GGA-PBEsol gives a (0 0 1) slab of rock-salt lithium chloride (Fm-3m) (12.7 Å film) an IP of 7.0 eV. rev-vdW-DF2 predicts that Mo3Se5Te (Cm) (remark: doubtful) has a CBM effective mass of 0.63 m_e. PET-OMAD-S (machine-learned potential) predicts that ordered Hf0.5Ti0.5Si2 (Amm2) has a Voigt–Reuss–Hill shear modulus of 94.40 GPa, an E_VRH of 229.1 GPa, a Poisson's ratio ν_H in the Hill approximation of 0.213, a longitudinal sound speed in the polycrystalline material of 6.419 km/s, a polycrystalline transverse sound velocity of 3.875 km/s and a θ_D^el of 518.2 K. GGA-PBEsol gives Al9Fe2Ba (P6/mmm) a unit-cell parameter a of 7.944 angstrom, a lattice parameter c of 3.895 angstrom, a density ρ of 3.837 g/cm^3, an average nearest-neighbour interatomic distance of 2.516 angstrom and an average distance from Fe to its 9 nearest neighbors of 2.450 angstrom. In experiments on Al9Fe2Ba (P6/mmm), a = 8.04 Å and the density is 3.64 g/cm³ (single crystal, measured density). GGA-PBE predicts that a (0 0 1) slab of ordered Si0.5Sn0.5 (Pmma) (6.1 Å film, hydrogen-capped) has a computed smallest valence-to-conduction band gap at the same k-point of 1.037 eV. r²SCAN gives a (11-20) slab of ordered Sc0.5Al0.5N (P3m1) (6.7 Å film) an EA of 1.9 eV. PBE+D3(BJ) gives an ultrathin sheet of SnVSe4 (P2/m) (1 layer) (remark: doubtful) a largest single-site spin moment (m_max) of 1.059 μB. LDA gives a (0 0 1) slab of iron monoboride (Cmcm) (8.9 Å film) a density of states within about 0.2 eV of the Fermi energy of 0.825 states/eV per atom, a spin polarization near E_F of -55.56 % and a largest single-site spin moment (m_max) of 1.548 μB. vdW-DF predicts that a sheet of Pd3P2S8 (P-3m1) (1 layer) (remark: doubtful: it includes the strain energy of another functional's geometry) has a ΔE_f of -0.3 eV atom⁻¹. PET-OMat-S (machine-learned potential) predicts that CaSc2ZrO6 (P21/c) has a mean atomic volume of 13 Å³/atom. PBE+D3(BJ) predicts that ordered Hf0.5Ti0.5SSe (Pm) has a unit-cell parameter a of 5.818 angstrom, a b lattice parameter of 3.549 angstrom, a lattice parameter c of 6.145 angstrom, a density ρ of 5.868 g/cm^3, an average nearest-neighbour interatomic distance of 2.494 angstrom and a β angle of the conventional unit cell of 90.07 °. GGA-PBEsol predicts that Ti2NbMoN4 (P-3m1) has a density of states within about 0.4 eV of the Fermi energy of 0.570 states/eV per atom.